Simulation summary

PET-OMat-S (machine-learned potential) gives Nb2Mo4RuPt (Pmmm) (remark: without LO-TO splitting) a highest-frequency Γ mode without LO–TO splitting of 327 1/cm. PET-OMAD-S (machine-learned potential) gives Ga₂CaSe₂Te₂ (C2) a lowest optical phonon frequency at Γ (imaginary shown as negative) of 55.41 1/cm. HSE predicts that Hf₅Ta₂ (I4/mmm) has an average DOS within approximately ±0.2 eV of the Fermi level of 1.043 states/eV per atom. HSE gives CaF₂ (Fm3̄m) a theoretical E_gap of 9.40 eV. In the lab, it shows an optical gap of 11.2 eV (VUV reflectance). r²SCAN predicts that CuRuTi (I4mm) has a ρλ figure of merit for basal-plane transport of 12.97 10⁻¹⁶ Ω m² and a ρλ along the c-axis of 7.713 10⁻¹⁶ Ω m². MS2 predicts that SiSe2 (I-42d) has a volume per atom of 26.5 Å3/atom. Experiment gives SiSe2 (Ibam) a volume of 28.28 Å³/atom (diffraction). vdW-DF2 gives Cu3Au-type PbPt₃ an average DOS within approximately ±0.2 eV of the Fermi level of 0.347 states/eV per atom and a Fermi-surface average of vF of 2.285 10⁵ m/s. HSE gives AlCuNiZr (F4̄3m) (ε_biax = +0.75% in the (001) plane) a volume per atom of 14.6 Å3/atom. GGA-PBEsol gives MgTl₂SiS₄ (I4̄2m) (in the unit cell of K₂MgSiS₄) a lowest optical phonon frequency at Γ (imaginary shown as negative) of 21.67 1/cm. LDA gives Au₃C (R3̄m) (remark: doubtful: it includes the strain energy of another functional's geometry) a ΔEf of 0.92 eV per atom. r²SCAN+D3(BJ) predicts that AgGaP2Se2S4 (P1) has a nearest-neighbor distance averaged over Se atoms of 2.201 Å. HSE06+D3 predicts that ordered Si₀.₅Ge₀.₅Cl₂ (Pmn2₁) (ε_biax = +2% in the (100) plane) has a unit cell dimension a of 4.074 Å, a lattice parameter b of 6.930 Å, a c-axis length of 13.41 Å, a crystal density of 2.127 g/cc, a ⟨dNN⟩ of 2.090 Å and a minimum first-shell coordination distance d_min of Ge of 2.145 Å. LDA predicts that Ti3NbAl2 (P-3m1) has an average DOS within approximately ±0.2 eV of the Fermi level of 0.961 states/eV per atom. MACE-MPA-0 (machine-learned potential) gives AlTiCe₂O₆ (R3̄) a maximum zone-centre vibrational frequency of the computational cell of 705.3 1/cm. LDA gives Ti2Ge2O7 (C2/m) (remark: doubtful: it includes the strain energy of another functional's geometry) a ΔEf of -2.46 eV per atom. HLE17 gives ordered BeCd₀.₅Hg₀.₅Te₂ (I4̄) a mh* (harmonic average over directions) of 0.493 m_0. HSE predicts that Cr₃C (Immm) has an average DOS within approximately ±0.2 eV of the Fermi level of 0.583 states/eV per atom and a Fermi-surface average of vF of 4.428 10⁵ m/s. LAK predicts that Nb₂TaSb₃ (Imm2) (at 6 gigapascals) has a theoretical E_gap of 0.00 eV. EV93 gives CuCs₅Sb₂ (R3̄m) an orientationally averaged electronic relative permittivity εr,∞ of 6.670 and a directionally averaged long-wavelength refractive index of 2.583. PET-OMat-S (machine-learned potential) gives Mg3ScS4 (Cmmm) a ΔEf of -1.47 eV per atom. GGA-PBEsol gives TiSi₃C₄ (Pmm2) (ε_biax = -0.5% in the (001) plane) a lowest optical phonon frequency at Γ (imaginary shown as negative) of 185.3 1/cm, an orientationally averaged electronic relative permittivity εr,∞ of 10.25 and a directionally averaged long-wavelength refractive index of 3.202. r²SCAN predicts that Al₄CdN₄Te (R3m) has a volume per atom of 14.4 Å3/atom. SevenNet-l3i5 (machine-learned potential) gives ordered Cd₀.₅Hg₀.₂₅Zn₀.₂₅Te₀.₅Se₀.₂₅S₀.₂₅ (Pmm2) a ΔEf of -0.44 eV per atom. PET-OMAD-S (machine-learned potential) predicts that L12 Ir₃Ti (Pm3̄m) has a Voigt–Reuss–Hill shear modulus of 182.4 GPa, a Hill-averaged Young's modulus of 453.9 GPa, an elastic constant C11 of 467.8 GPa, an elastic constant C12 of 209.2 GPa, an elastic constant C44 of 229.8 GPa and a polycrystalline Poisson's ratio ν (Hill average) of 0.244.